Crystal, Space group, System, Functional, Remark, Result, measured
intermetallic ZrPt4Ga6, P-6m2, elements: Ga and Pt, DFT-r2SCAN, -, lowest Ga–Pt antisite pair formation energy 0.92 eV, -
intermetallic LiHfAl6, P4/mmm, (001) surface, DFT-r2SCAN, -, WF 3.87 eV, -
chromium niobium iodide (CrNbI6), P-31m, -, DFT-r2SCAN, -, formation energy per atom -0.60 eV/atom, -
NaGeN, P63mc, -, DFT-r2SCAN, -, V/N 14.1 Å^3/atom, -
TaZn3, Pm-3m, -, "derived from r2SCAN, and from the RPA on the lowest face (on RPBE's orbitals, with r2SCAN's relaxation)", -, "Rice–Thomson ratio μb/γ (b = atomic spacing, γ = RPA surface energy) 9.0", -
ordered Bi2Te1.5Se1.5, R3m, zinc interstitial (Zn_i), a hydrogen-like model (on r2SCAN+rVV10's band mass), a hydrogen-like estimate, donor transition level below the conduction band minimum 0.00 eV; depth of the deepest CTL from the closest band edge 0.00 eV, -
ordered ZnSe0.2S0.8, I-4m2, -, "the study of doping limits (r2SCAN, against HSE06's band edges)", -, n-type doping limit below the conduction band minimum 0.11 eV; E_pin(p-type) − E_VBM -0.33 eV; larger of the n-type and p-type doping limits 0.11 eV, -
cesium chromium molybdenum oxide (Cs24Cr7MoO28), P1, -, r2SCAN+U, -, compression modulus 33 GPa, -
GeAsSe, Pnna, interstitial H, "r2SCAN+rVV10, against HSE06's band edges", -, depth of the deepest CTL from the closest band edge 0.67 eV; donor transition level below the conduction band minimum 0.67 eV; acceptor energy level E_A measured from the top of the valence band 1.60 eV; formation energy of H_i⁺ at the VBM 0.24 eV, -
In10Si2O19, Cmc21, -, DFT-HSE06, -, formation energy per atom -1.73 eV/atom, -
intermetallic LaPt5, P6/mmm, -, r2SCAN with the RPA's correction, -, RPA-corrected mean E_vac for a set of vacancies 1.37 eV, -
K2SO3, P-3m1, -, DFT-r2SCAN, -, formation energy per atom -1.86 eV/atom, formation enthalpy = -1119 kJ/mol
magnesium aluminum sulfide (MgAl2S4), R-3m, -, DFT-HSE06, -, calculated bandgap 2.98 eV, "MgAl2S4 (Pnma): optical gap = 4.33 eV (at 13 K, by optical absorption, on a single crystal)"
thallium platinum sulfide (TlPt2S3), P-3m1, -, DFT-HSE06, -, calculated min. direct gap 1.77 eV; calculated SOC-corrected band gap 1.69 eV; volumetric mass density 8.33 g/cm^3; E_hull (compound itself excluded from the hull) -38 meV atom⁻¹, -
diaspore (AlO2H), -, -, DD-r2SCANH, -, calculated bandgap 9.77 eV, -
Hf10Ga3Sb3, P-62m, -, DFT-r2SCAN, -, magnetization M 0.00 μ_B/atom, -
intermetallic CaSmGa, Pnma, -, DFT-r2SCAN, 4f moments left out, magnetization M 0.00 μ_B/atom, -
Ga2MgSiAs4, I-42m, (102) surface, DFT-r2SCAN, -, IP 5.32 eV, -
rhombohedral Al4C3, R-3m, no spin, DFT-r2SCAN, -, volumetric mass density 2.98 g/cm^3; cohesive energy E_c 5.54 eV/atom, Al4C3 (R-3m): density = 2.99 g/cm³ (specific gravity)
intermetallic Ta5Co, C2/m, (201) surface, DFT-r2SCAN, -, γ_surf 2.76 J m⁻², -
Sn2Na4Si3O12, R-3c, -, DFT-r2SCAN, -, V/N 12.3 Å^3/atom, -
Co4GeO8, F-43m, "(100) surface, non-spin-polarized", DFT-r2SCAN, -, IP 5.22 eV, -
intermetallic ScTi2TaRu4, P4/mmm, -, DFT-r2SCAN, -, formation energy per atom -0.74 eV/atom, -
aluminum tantalum oxide (AlTa2O6), P42/mnm, -, PBE0, -, magnetization M 0.00 μ_B/atom, -
NdScO3, Pnma, -, DFT-r2SCAN, 4f moments left out, magnetization M 0.00 μ_B/atom, -
Ho2SiBr2, R-3m, -, r2SCAN+D4, -, volumetric mass density 6.06 g/cm^3; E_hull (compound itself excluded from the hull) -20 meV atom⁻¹, -
magnesium indium tin arsenide (MgIn2SnAs4), I-42m, -, r2SCAN+rVV10, -, degree of elongation of the equilibrium particle shape 1; equilibrium crystal shape (ECS) flatness 1.01; Wulff area fraction of the main facet family 50 %; average surface energy γ_avg of the Wulff particle 0.763 J m⁻²; nanoparticle formation energy (size 5 nm) -0.212 eV/atom; sphericity (Wulff construction) 0.94, -
iron aluminum silicide (Fe4AlSi3), P4/mmm, oxygen interstitial (O_i), DFT-r2SCAN, -, binding energy of a single interstitial O atom -0.17 eV; excess volume of the cell with one added O atom over the pristine cell 9.4 Å³; change in the cell's net magnetic moment due to a single oxygen interstitial 0.89 Bohr magnetons, -
ordered AuTe0.5S0.5, Cm, -, r2SCAN+rVV10, -, minimum anti-site pair energy 1.35 eV, -
CdSbP, C2, (010) surface, r2SCAN+rVV10, -, γ_surf 0.64 J m⁻², -
aluminum bismuth arsenide (Al8BiAs7), F-43m, (111) surface, r2SCAN+rVV10, may be polar, γ_surf 1.20 J m⁻², -
intermetallic Sr3MgSn3, Pmmn, (001) surface, DFT-r2SCAN, -, r2SCAN molecular adsorption energy of NH3 -0.71 eV, -